DFT results

## TaWN (P31m)
HSE results
calculated bandgap: 0.00 eV

## Cu1 Gd2 O4 (I4/mmm)
optPBE-vdW results
calculated bandgap: 0.00 eV
expt.: band gap 1.41 eV (powder, diffuse reflectance)

## Se8 Sn2 Zr3(1 1 0) surface (C2/m), 6.7 Å thin film
r²SCAN results
calculated bandgap: 0.97 eV

## BiSb3Te6 (Imm2)
r2SCAN+SOC results
calculated bandgap: 0.00 eV
expt.: BiSb3Te6 (alloy, R-3m): band gap 0.17 eV (FTIR absorption edge)

## Cd1 I1 Sb1 Se2(1 1 0) surface (C2/m), 7.9 Å thin film
HSE results
calculated bandgap: 2.55 eV

## N1 Sc3 Zn1(1 1 0) surface (Cmcm), 6.3 Å thin film
HSE results
calculated bandgap: 0.00 eV

## Cr2 Pt8 V1(0 0 1) surface (Immm), 5.8 Å thin film
vdW-DF2 results
calculated bandgap: 0.00 eV

## La1 P2 Sc1, (11-20)-oriented film, thickness: approx. 12 Å, indexing: ordered cell, substitution: Y for outermost La
HSE results
calculated bandgap: 0.00 eV

## Al5 Co2 Ni1 Pt2 (Amm2)
HSE12 results
calculated bandgap: 0.00 eV

## Ti(11-20) surface (R-3m), 7.2 Å thin film
HSE12s results
calculated bandgap: 0.00 eV
expt.: bulk Ti (P63/mmc): band gap 0 eV (a metal, no gap)

## F2 Hf1 O6 P2 (P-3m1), ultrathin sheet, 2 layers thick
HISS+SOC results
calculated bandgap: 7.87 eV

## Ir1 Si1 Te1(0 1 0) surface (P2<sub>1</sub>/c), 6.3 Å thin film
HSE results
calculated bandgap: 0.47 eV

## Ge1 In1 N2 Ti4(11-20) surface (P-6m2), 7.6 Å thin film
HSE results
calculated bandgap: 0.00 eV

## As2 In1 Sr2(1 0 0) surface (Cmc2<sub>1</sub>), 4.3 Å thin film
HSE results
calculated bandgap: 0.00 eV

## Ag2 As2 Ca1 Sr1 (P-3m1)
HSE results
calculated bandgap: 0.37 eV

## Pd3 Ta2(1 1 0) surface (I4/mmm), 7.9 Å thin film
HSEsol results
calculated bandgap: 0.00 eV